DFT results

When tetragonal BaO2 (space group I4/mmm) is calculated with GLLB-SC, the calculated band-gap energy is 5.40 eV. We ran LAK on C<sub>5</sub>Cr<sub>6</sub> (space group C2/m) and found that its calculated band-gap energy is 0.00 eV. We ran LDA on rosiaite-type O<sub>6</sub>PbSb<sub>2</sub> and found that its calculated band-gap energy is 1.92 eV. Measurements on O6PbSb2 (P-31m) find an optical gap of 3.54 eV (taking the edge as indirect, at an unstated temperature, by diffuse reflectance, on a powder). When GaN<sub>3</sub>Sc<sub>2</sub> (space group I4/mmm) (-3.6% uniaxial strain along [001]) is calculated with HSE06, the calculated band-gap energy is 1.43 eV. We ran r2SCAN+D3(BJ) on BrCu-IV (+2.25% biaxial strain in the (001) plane, other dimensions held) and found that its calculated band-gap energy is 1.34 eV. When unstrained BrCu (zinc blende, F-43m) is measured, the band gap is 2.91 eV (300 K). When GeN<sub>4</sub>Si<sub>2</sub> (space group P2<sub>1</sub>/m) is calculated with PBEsol0, the calculated band-gap energy is 5.82 eV. When hexagonal B<sub>2</sub>Hf (+2.4% biaxial strain in the (0001) plane, other dimensions held) is calculated with LDA (VWN)+SOC, the calculated band-gap energy is 0.00 eV. Experimentally, unstrained B2Hf (P6/mmm) has a band gap of 0 eV (a metal, no gap). We ran HSE06@PBE on Al<sub>4</sub>As<sub>5</sub>In<sub>2</sub>P (space group Cm) and found that its calculated band-gap energy is 2.01 eV. We ran PBE on Si<sub>2</sub>TaTi (space group R-3m) (-1% biaxial strain in the (0001) plane) and found that its calculated band-gap energy is 0.00 eV. When Pb2TiSnO6 (space group Pmm2) (at 6 GPa) is calculated with HSEsol, the calculated band-gap energy is 3.62 eV. We ran LDA on Bi<sub>2</sub>FeO<sub>6</sub>Ru (space group C2/m) and found that its calculated band-gap energy is 0.00 eV. When cubic BaO<sub>3</sub>Sn is calculated with HSE06@PBE, the calculated band-gap energy is 2.95 eV. In experiments on it, the band gap is 3.1 eV (perovskite).